{"compound": "Cs2CuRhF6", "space_group": "Fm-3m", "method": "WC", "V/N [A^3/atom]": 15}
{"compound": "LaEuNi2O6", "space_group": "P4/mmm", "method": "PBEsol", "V/N [A^3/atom]": 11}
{"compound": "CrMnO2F2", "space_group": "Cmmm", "method": "r²SCAN+rVV10", "V/N [A^3/atom]": 10}
{"compound": "CrN", "space_group": "I4/mmm", "system": "-2% uniaxial strain along [100]", "method": "PBEsol", "V/N [A^3/atom]": 8, "expt.": "unstrained CrN (Fm-3m): volume = 8.92 Å³/atom (diffraction)"}
{"compound": "PbHg2ZnTe4", "space_group": "R3m", "method": "PBEsol", "V/N [A^3/atom]": 27}
{"compound": "Cd3ZnS3Se", "space_group": "Amm2", "method": "PBEsol", "V/N [A^3/atom]": 24}
{"compound": "Ag2AlGaSe4", "space_group": "I-4", "method": "PET-MAD-S 1.6 (machine-learned potential)", "V/N [A^3/atom]": 25}
{"compound": "SrFeCr2O8", "space_group": "P-3m1", "system": "+1% uniaxial strain along [11-20]", "method": "r2SCAN", "V/N [A^3/atom]": 14}
{"compound": "ordered Hf0.5Zr0.5", "space_group": "P-6m2", "system": "(0001) in-plane biaxial strain of +1%", "method": "rSCAN", "V/N [A^3/atom]": 23}
{"compound": "C10H6N2O4", "space_group": "P-1", "method": "PET-OMat-S+D3(BJ) (machine-learned potential)", "V/N [A^3/atom]": 10, "expt.": "volume = 10.78 Å³/atom (diffraction)"}
{"compound": "Ge4Si5C3", "space_group": "Pm", "system": "under 4 GPa", "method": "GFN1-xTB (tight binding)", "V/N [A^3/atom]": 17}
{"compound": "C4H4As8", "space_group": "P2_1/c", "method": "PBEsol", "V/N [A^3/atom]": 18}